DD-r2SCANH gives BiSeBr in P63mc a theoretical Eg^dir of 2.224 eV. As measured, BiSeBr (Pnma) has a smallest direct gap of 1.54 eV (film, room-temperature photoluminescence peak).

LDA predicts that CoNiCu in P3m1 has a DOS within ~0.2 eV of EF of 1.102 states/eV per atom, a Fermi-surface average of vF of 2.908 10⁵ m/s, a spin polarization near EF of -66.41 % and a highest spin moment of any atom of 1.571 Bohr magnetons.

SevenNet-0 (machine-learned potential) predicts that VMn3Pd12 in P4/mmm (remark: without LO-TO splitting) has a highest Γ-point phonon frequency of 176 1/cm.

PET-MAD-S 1.6 (machine-learned potential) gives Al3Ga3P2As4 in P3m1 a heat of formation of -0.55 eV atom⁻¹.

GGA-PBEsol predicts that Ag2CdGeS3Te in Cm has an average volume per atom of 24.1 A^3/atom.

SevenNet-0 (machine-learned potential) predicts that MgLa3N in Pmmm has a heat of formation of -0.62 eV atom⁻¹.

MACE-MPA-0 (machine-learned potential) predicts that Hf4InC2Bi in P-6m2 (remark: without LO-TO splitting) has a highest Γ-point phonon frequency of 450 1/cm.

GGA-PBEsol gives Cd4Hf3SnO12 in P-1 (+1.5% [001] uniaxial strain) an average volume per atom of 12.3 A^3/atom.

GGA-PBEsol gives Mg5Zr4 in I4/mmm (+2% biaxial strain parallel to (110), zero out-of-plane strain) a DOS within ~0.2 eV of EF of 0.744 states/eV per atom, an E_strain of 7.047 meV/atom and a ⟨σ∥⟩ (tension positive) of 2.447 GPa.

r²SCAN predicts that Rh6PdCu in C2/m (-0.75% biaxial strain in the (001) plane) has a distance from Pd to its farthest first-shell neighbor of 2.711 Å and a (001) out-of-plane strain of 0.698 %.

r²SCAN gives tantalum digermanide in Pnma a DOS within ~0.4 eV of EF of 0.430 states/eV per atom.

LDA predicts that BaSbO3 in Pm-3m (at 2 GPa) has a compression modulus of 148 GPa.

TPSS predicts that RaN2 in C2/c (biaxially strained by -0.75% in the (010) plane) has a DOS within ~0.2 eV of EF of 0.575 states/eV per atom.

GGA-PBEsol gives LiMgAsO4 in I-4 a compression modulus of 53 GPa.

MACE-MPA-0 (machine-learned potential) gives Mo5CoPd3Pt in Pmm2 an average volume per atom of 14.9 A^3/atom.

GGA-PBEsol gives La2VNiO6 in R-3 (biaxially strained by +1% in the (0001) plane) (remark: not the ground state) a magnetic moment per atom of 0.23 μB per atom.